Simulation summary

NiCrO$_4$ (space group No. 63) by r2SCAN+U -> bulk modulus B 85 GPa
MnCo$_2$B$_2$ (space group No. 65) by DFT-r2SCAN -> bulk modulus B 207 GPa
SrCa$_3$Cr$_4$O$_8$ (space group No. 25) by r2SCAN+U -> bulk modulus B 108 GPa
Ca2SiO4 (space group C2/c) by DFT-r2SCAN -> bulk modulus B 103 GPa [experiment: Ca2SiO4 (P21/c): bulk modulus = 103 GPa (powder)]
ZnCo$_2$MnO$_4$ (space group No. 121) by r2SCAN+U -> bulk modulus B 138 GPa
FeIr$_2$Zn (space group No. 225) by DFT-r2SCAN -> bulk modulus B 251 GPa
K$_2$ZnSn (space group No. 194) by r2SCAN+rVV10 -> bulk modulus B 15 GPa
Ti4Cr2InGe (space group P-4m2) by DFT-r2SCAN -> bulk modulus B 107 GPa